Au2GaMgZn (P3m1) / r²SCAN / volume 18.2 Å³ per atom
CoGaMn2 (F-43m) / GGA-PBEsol (remark: doubtful) / volume 11.4 Å³ per atom
GePd2Si (Fm-3m) / SCAN+rVV10 / volume 14.4 Å³ per atom
Ta3Ni2 (I4/mmm) / HISS / volume 15.0 Å³ per atom
Ag2KNaSe2 (P-3m1) / WC / volume 23.8 Å³ per atom
Br2Cl2In3O4Sc (Fmm2) / HSE06+D3(BJ) / volume 19.6 Å³ per atom
Cd2HgCu2S5 (R3m) / GGA-PBEsol / volume 21.2 Å³ per atom
AsBaHMg (P4/nmm) / GGA-PBEsol / volume 22.2 Å³ per atom
CuTa5 (Cmmm) / MACE-MPA-0 (machine-learned potential) / volume 17.2 Å³ per atom
VMoGe4 (C2/m) / HSE / volume 14.6 Å³ per atom
KAg2CuO2 (I4/mmm) / SevenNet-l3i5 (machine-learned potential) / volume 17.4 Å³ per atom
Al7In (Fm-3m) / PET-OMAD-S (machine-learned potential) / volume 17.4 Å³ per atom
GeNiPd (P4/nmm) / GGA-PBEsol / volume 13.3 Å³ per atom
2H-SZn, uniaxially strained by -0.8% along [11-20] / PET-OMAD-S (machine-learned potential) / volume 19.2 Å³ per atom [experiment: unstrained SZn (P63mc): volume 19.81 Å³/atom (diffraction)]
PbFCl-type BiBrO / r2SCAN+D3(BJ)-ATM / volume 21.2 Å³ per atom [experiment: volume 20.64 Å³/atom (diffraction)]
Ag4Br5Li (I4/m) / r2SCANh / volume 23.7 Å³ per atom
MnB2 (Cmmm) / r2SCAN+rVV10 (remark: not the ground state) / volume 7.8 Å³ per atom [experiment: MnB2 (P6/mmm): volume 7.93 Å³/atom (diffraction)]
CSi2Sn5 (P3m1), at p = 2 GPa / TM / volume 24.7 Å³ per atom
wurtzite GaP (P63mc), -0.75% biaxial strain in the (11-20) plane / PET-MAD-S 1.6 (machine-learned potential) / volume 20.0 Å³ per atom [experiment: unstrained GaP (F-43m): volume 20.24 Å³/atom (diffraction)]
BrIOSr2 (Ima2), (100)-plane biaxial strain: -0.75% / HSE / volume 30.4 Å³ per atom
SrMgNH (R3m) / PBEsol+D3(BJ) / volume 14.3 Å³ per atom
GaIn3Se2Te2 (R3m) / DFT-LDA / volume 29.9 Å³ per atom
Ge2PbTe3 (Cm) / r²SCAN / volume 31.2 Å³ per atom
Au6Ag (P4/mmm) / HSE / volume 19.0 Å³ per atom
F4La3LuS4 (Imm2) / GGA-PBEsol / volume 18.1 Å³ per atom
Hf3Sn2Ti (Fmm2) / OFR2 / volume 21.0 Å³ per atom
TiZnZr (P4/mmm) / optB86b-vdW / volume 18.0 Å³ per atom
HgS3SeZn3 (Amm2) / GGA-PBEsol / volume 21.4 Å³ per atom
AlAs3In3P (R3m) / GGA-PBEsol / volume 26.1 Å³ per atom
Ag2C3CuN3S3 (Cm) / r2SCAN-L / volume 20.7 Å³ per atom
N4Nb2TaV (P3m1) / GGA-PBEsol / volume 10.1 Å³ per atom
Al2Ga2SbAs3 (Pmm2), +1.5% biaxial strain in the (001) plane / MACE-MPA-0+D3(BJ) (machine-learned potential) / volume 24.4 Å³ per atom